Simulation summary

r2SCAN gives Ba4BiFe5O13 (P63mc) a cell volume per atom of 15.1 Å^3/atom.

r2SCAN gives Hf(CO3)2 (Pa-3) a cell volume per atom of 13.6 Å^3/atom.

r2SCAN predicts that Zr2SiO6 (P-1) has a cell volume per atom of 10.4 Å^3/atom.

r2SCAN+rVV10 predicts that MgAuScSiS4 (R-3) has a cell volume per atom of 19.6 Å^3/atom.

r2SCAN gives Fe4Ge3 (P21/m) a cell volume per atom of 14.1 Å^3/atom.

r2SCAN gives ZrNbMoN5 (P4mm) a cell volume per atom of 13.7 Å^3/atom.

r2SCAN predicts that Ba6Nb3Mo4O21 (R-3) has a cell volume per atom of 13.7 Å^3/atom.

r2SCAN predicts that Fe9Si3O16 (R3m) has a cell volume per atom of 9.9 Å^3/atom.

r2SCAN predicts that vacancy-ordered double perovskite Cs2SnCl6 has a cell volume per atom of 31.9 Å^3/atom. As measured, it has a volume of 30.78 Å³/atom (diffraction).

r2SCAN gives Mn13Pd7As (Imm2) a cell volume per atom of 14.8 Å^3/atom.

PBEsol predicts that Sr3Fe2B4C4AsP (Aea2) has a cell volume per atom of 13.3 Å^3/atom.

r2SCAN gives Mn4ZnGa3 (C2) a cell volume per atom of 14.5 Å^3/atom.